Computed values

## beta-Si3N4 (space group P63/m), +2% biaxial strain in the (10-10) plane
r²SCAN results
electron effective mass: 0.50 electron masses
measured: Si3N4 (amorphous): electron mass 0.5 m_e (film, approximate value)

## zinc-blende lead selenide
GW (G0W0@PBE) results
calculated smallest direct gap: 1.597 eV
measured: PbSe (rocksalt, Fm-3m): smallest direct gap 0.29 eV (300 K, direct)

## zinc telluride (space group P6₃mc)
Stillinger-Weber (force field) results
volume: 28.4 Å³ per atom
measured: ZnTe (F-43m): volume 28.22 Å³/atom (diffraction)

## ScInGa₂O₆ (space group R3), (0001)-plane biaxial strain: +0.75%
r²SCAN results
electron effective mass: 0.30 electron masses